Computed values

Within r²SCAN, substitutional In on the Zn site in CuZn [R-3m] (1 in 16) is found to have a D(E) averaged from about 0.4 eV below to about 0.4 eV above E<sub>F</sub> of 0.256 states/eV per atom.
a Sn<sub>6</sub>Ge<sub>3</sub>PbSi<sub>2</sub>(1 0 0) slab [C2] (19.9 Å film) was studied in PBE, where its vacuum work function equals 4.44 eV.
a bcc chromium(0 0 1) slab (7.0 Å film) was studied in LDA (remark: doubtful), where its D(E) averaged from about 0.2 eV below to about 0.2 eV above E<sub>F</sub> equals 1.696 states/eV per atom.
ZrB2 [Cmmm] was studied in revTPSS, where its D(E) averaged from about 0.4 eV below to about 0.4 eV above E<sub>F</sub> equals 0.096 states/eV per atom.
Within PBE, Nb<sub>4</sub>AsN<sub>3</sub> [C2] is found to have an atomic volume of 12.8 Å³/atom.
Within LDA, CuAgO [Cmme] (remark: doubtful: it relaxed to a cell whose proportions differ from the given one's by over 8%) is found to have a heat of formation of -0.35 eV per atom.
Within PBE+D3(BJ), substitutional Ge on the Ga site in InGaSeTe [P-6m2] (under -0.5% of biaxial strain in the (0001) plane (on the ordered crystal's own axes), 1 in 8) (remark: doubtful: the moment doesn't fit the electron count, so bands are partly filled on this k-mesh) is found to have a total magnetization of the cell of 0.667 Bohr magnetons and a maximum local spin moment of 0.078 Bohr magnetons.
Within PBE, monoclinic gallium(III) sulfide is found to have an atomic volume of 23.0 Å³/atom. In experiments on Ga2S3 (Cc), the volume is 21.34 Å³/atom (294 K, diffraction).